Simulation summary

Within vdW-DF2, A15 V₃Ge is found to have a V spin moment of 0.00 μB. Within BLYP, Ga2SnGeS6 [Fdd2] is found to have a volume per atom of 27.8 Å^3/atom. In experiments on it, the volume is 23.79 Å³/atom (298 K, diffraction). Within DFT-r2SCAN, CsCl-type TmZn is found to have a cell length a of 3.489 Å. Experimentally, it has a = 3.515 Å (CsCl type, X-ray powder diffraction). Within rVV10, O3-LiVO₂ is found to have a V spin moment of 1.25 μB. Within vdW-DF-cx, orthorhombic IrSe₂ [#62] is found to have a calculated bandgap of 0.06 eV. When IrSe2 (Pnma) is measured, the optical gap is 1.0 eV (300 K, direct, approximate). Within revPBE+D3, 2H-WSe₂ [#194] is found to have a highest phonon frequency as q → 0 including the nonanalytic term of 311 1/cm. Within LAK, tetragonal GdAg₂ [#139] is found to have a cell length a of 3.831 Å and a lattice constant c of 9.672 Å. As measured, GdAg2 (I4/mmm) has a = 3.743, c = 9.352 Å (diffraction). Within HSE06+D3, hexagonal La₂O₃ [#164] is found to have a calculated minimum direct band gap of 5.40 eV. As measured, La2O3 (C-form, Ia-3) has an optical gap of 5.6 eV (film, onset of strong absorption, UV absorption edge). Within revPBE+D3, CoCr₂O₄ spinel (remark: D3 may have made this false) is found to have a Co spin moment of 2.24 μB and a Cr spin moment of 2.32 μB. Within DFT-r2SCAN, natrotantite (Na₂Ta₄O₁₁) is found to have a formation energy per atom of -2.99 eV atom⁻¹. dhcp La was studied in r2SCAN0, where its cell length a equals 3.846 Å and its lattice constant c equals 12.338 Å. In the lab, it shows a = 3.774, c = 12.17 Å (hexagonal). monoclinic MnB₄ [#14] was studied in r2SCAN+D3, where its Mn spin moment equals 0.72 μB.